Calculated properties

Compound & Symmetry & Case & Theory & Remark & Result & experiment \\
\hline
ScTe & P6$_{3}$/mmc & uniaxial [0001] strain of +1% & DFT-r2SCAN & - & volume 25.6 Å³ per atom & unstrained ScTe (P63/mmc): volume = 24.71 Å³/atom (293 K, diffraction) \\
NaBaCeSbO6 & F-43m, no. 216 & - & r2SCANh & - & computed band gap 3.42 eV & - \\
Ba$_{3}$MnPtO$_{6}$ & R$\bar{3}$c & - & DFT-r2SCAN & - & net magnetic moment 0.46 μB per atom & - \\
Sn$_{2}$SSe$_{3}$ & Pm & uniaxial [001] strain of +1.6% & DFT (LDA) & doubtful: the k-points may have missed a band edge, or a crossing of bands & computed smallest direct gap 0.631 eV & - \\
FeSe & Fm$\bar{3}$m & at 3 GPa & DFT-PBEsol & - & volume 15.3 Å³ per atom & FeSe (P4/nmm) at ambient pressure: volume = 19.66 Å³/atom (295 K, diffraction) \\
HgGa & Aem2 & at the lattice parameters of InGa & DFT-PBE & doubtful & density of states within about 0.2 eV of the Fermi level 0.414 states/eV per atom & - \\
Ca2SSe & P-6m2 & - & DFT-PBE & - & formation energy -1.96 eV per atom & - \\
BaSrPb$_{2}$O$_{6}$ & P4/mmm & - & MACE-MPA-0 (machine-learned potential) & without LO-TO splitting & highest zone-center phonon frequency 642 cm⁻¹ & - \\